1. SrCuGe (space group No. 194): PET-OMat-S (machine-learned potential) volume 23.7 Å³/atom
2. Zr3Pt2AuAl3 (space group No. 157): r²SCAN lattice constant a 6.835 Å, lattice constant c 4.012 Å
3. PbO (space group No. 62): r2SCAN+rVV10 volume 18.7 Å³/atom [expt.: PbO (P4/nmm): volume 19.65 Å³/atom (30 K, diffraction)]
4. MoBr3 (space group No. 59), neutral molybdenum-site vacancy, calculated in a cell of 32 atoms: r2SCAN+rVV10 net spin moment of the cell 0.000 μB, largest spin moment on one atom 2.218 μB